DFT results

MgCdCoAs2O8 [P1, no. 1] | GGA-PBEsol | a 5.276 Å | b lattice parameter 5.278 Å | length of lattice vector c 6.783 Å | density 4.762 g cm⁻³ | avg. NN distance rNN 1.790 Å | shortest Mg nearest-neighbour distance 1.970 Å
neptunium trichloride (NpCl3) [P63/m, no. 176] | r²SCAN | average volume per atom 25.6 Å³ per atom; vs measured: volume 25.36 Å³/atom (diffraction)